Computed values

PtTiSSe3 (Pm) by rVV10 => volume 21.6 Å³ per atom
RuMnSrP2 (I-4m2) by DFT-LDA (remark: not the ground state) => net magnetic moment 0.02 μB per atom
AuGeAs2 (C2/m), +1.5% isotropic strain within the (010) plane by GGA-PBEsol => density of states within about 0.2 eV of the Fermi level 0.356 states/eV per atom, mean Fermi velocity 8.914 10⁵ m/s, energy relative to the unstrained cell 3.560 meV/atom, mean in-plane stress, positive in tension 1.881 GPa
delafossite AgAlO2 (R-3m), -0.5% biaxial strain in the (0001) plane by LAK => energy relative to the unstrained cell 0.825 meV/atom, mean in-plane stress, positive in tension -1.972 GPa
stannite SnCdCu2Te4, +1.6% axial strain in the [001] direction by DFT-LDA (remark: without LO-TO splitting) => highest zone-center phonon frequency 186 cm⁻¹ [experiment: unstrained SnCdCu2Te4 (I-42m): highest zone-centre phonon = 196 cm⁻¹ (powder, Raman)]
NbTiGe2Si2 (C2) by GGA-PBEsol => density of states within about 0.2 eV of the Fermi level 0.289 states/eV per atom, shear modulus (Hill average) 115.6 GPa, Young's modulus (Hill average) 277.8 GPa, Drude plasma energy (mean over directions) 4.130 eV, resistivity times mean free path, ρλ (mean over directions) 20.46 10⁻¹⁶ Ω m², Poisson's ratio (Hill average) 0.202
Zn5Se3STe (Cm), +2% isotropic strain within the (001) plane by DFT-LDA => computed smallest direct gap 0.790 eV
BeLiAs (P4/nmm), +1.5% isotropic strain within the (100) plane by r2SCAN+D3(BJ) => computed smallest direct gap 1.643 eV